First-principles data

crystal	symmetry	lab value	method	remark	bulk modulus [GPa]
half-Heusler LiZnAs	F4̄3m, cubic	-	revPBE	-	51
Ba2 Ca2 Hg1 Mn3 O8	P4/mmm, tetragonal	-	SevenNet-0 (machine-learned potential)	-	39
Sr2Hf2Pb2Bi	Cc	-	PET-OMAD-S (machine-learned potential)	-	45
strontium zirconium titanium oxide (Sr₃ZrTi₂O₉)	P3̄m1, trigonal	-	rigid-ion Morse (force field)	-	170
CeCuSiH	P-3m1	-	SevenNet-l3i5+D3(BJ) (machine-learned potential)	-	110
fcc Fe	-	bulk modulus = 127 GPa (fcc, zero-pressure value from linear pressure fit, synchrotron X-ray diffraction)	SevenNet-l3i5 (machine-learned potential)	not the ground state	123
hafnium tungsten vanadium oxide (HfWV₂O₈)	Cmm2, orthorhombic	-	PET-OMat-S (machine-learned potential)	-	199
Cd3 S3 Se1 Zn1	P3m1, trigonal	-	LDA	-	67
PtMg2	Fm-3m	-	PBEsol	-	76
W3ZrSi5	Cm	-	SevenNet-l3i5 (machine-learned potential)	-	183
intermetallic WMoRu₂Co₄	Amm2, orthorhombic	-	PET-OMat-S (machine-learned potential)	-	255
intermetallic InAl₅	P2/m, monoclinic	-	MACE-MPA-0 (machine-learned potential)	-	65
wurtzite MgO	P6₃mc, hexagonal	MgO (cubic, Fm-3m): bulk modulus = 160 GPa	PET-MAD-S 1.6 (machine-learned potential)	-	115
CoRuGeSi	P4mm	-	PET-OMat-S (machine-learned potential)	-	180
barium iron lead oxide (BaFe₂PbO₆)	P4/mmm, tetragonal	-	MACE-MPA-0 (machine-learned potential)	-	153
rock-salt CsH	Fm-3m	bulk modulus = 7.6 GPa (X-ray diffraction)	PBE	-	9
Hf3 S4 Se2	P1̄, triclinic	-	PET-OMAD-S+D3(BJ) (machine-learned potential)	-	45
ordered InSb₀.₂₅As₀.₇₅	P4̄3m, cubic	-	PBE	-	45
cubic perovskite TlCaF₃	-	-	PBEsol	-	57
α-cristobalite SiO₂	-	bulk modulus = 16.4 GPa (α-cristobalite, 298 K, adiabatic)	RPBE	-	24
cobalt nickel germanide (Co₂NiGe₆)	P3̄m1, trigonal	-	PET-OMat-S (machine-learned potential)	-	126
ordered Sn₀.₅Si₀.₅O₂	P3̄m1, trigonal	-	rigid-ion Morse (force field)	-	92
tungstenite (WS₂)	P6₃/mmc, hexagonal	bulk modulus = 61 GPa	r2SCAN+rVV10	-	60
ordered Ta₀.₅Nb₀.₅C	Pmm2, orthorhombic	-	MACE-MPA-0 (machine-learned potential)	-	316
ordered Hf₀.₅Ti₀.₅Si₂	Amm2, orthorhombic	-	PET-OMat-S (machine-learned potential)	-	128
intermetallic NiCuSnBi	Pmm2, orthorhombic	-	PET-OMat-S (machine-learned potential)	-	80
In3As2Sb	P3m1	-	PET-OMAD-S (machine-learned potential)	-	47
ordered Sc₀.₇₅Al₀.₂₅N	R3̄m, rhombohedral	-	PBE	-	208
Hf3 N8 Si3	R3̄m, rhombohedral	-	PET-OMat-S+D3(BJ) (machine-learned potential)	-	232
intermetallic NbCoNiAl	P4mm, tetragonal	-	PET-OMat-S (machine-learned potential)	-	179
intermetallic FePt₂Ni₅	P4/mmm, tetragonal	-	PET-OMat-S (machine-learned potential)	-	131
InAlAsSb	Pmm2	-	PBEsol	-	54